Calculated properties

## ZnSiO3 in C2/m, No. 12
rigid-ion Morse (force field) results
remark: doubtful: it relaxed to a cell whose proportions differ from the given one's by over 8%
V/N: 11 Å³ per atom
measured: ZnSiO3 (C2/c): volume = 11.05 Å³/atom (diffraction)

## In5PAs2Sb2 in R3m, No. 160, -1% biaxial strain in the (0001) plane
PBE results
unit-cell edge length a: 4.425 angstrom
lattice parameter c: 55.19 angstrom
ρ: 5.315 g/cm³
average nearest-neighbor distance: 2.694 angstrom
shortest P nearest-neighbour distance: 2.578 angstrom
maximum distance from P to its first-shell neighbors: 2.665 angstrom

## Al2PSb in R3m, No. 160
HSE06 results
computed Eg: 1.1 eV

## Sr4ZrTi3O12 in Pmmm, No. 47
PBE results
hole effective mass (harmonic mean over directions): 1.271 m_e

## CaCu5-type YCu5 in P6/mmm, No. 191
LDA results
near-Fermi-level density of states (DOS, window half-width ≈ 0.2 eV): 0.523 states/eV per atom

## ZrRuCoSi2 in I-4m2
PET-OMat-S (machine-learned potential) results
elastic modulus C44: 85.66 GPa
Poisson's ratio (Hill): 0.287
polycrystalline longitudinal sound velocity: 6.512 km s⁻¹
polycrystalline shear wave velocity: 3.561 km s⁻¹
Debye temperature (elastic): 482.4 K

## K4AgAlSn2 in C2/m, No. 12
PET-OMAD-S (machine-learned potential) results
ΔEf: -0.1 eV atom⁻¹

## Ga2PAs in P3m1
GFN1-xTB (tight binding) results
min. optical phonon freq. at Γ (imag. as negative): 59.11 cm^-1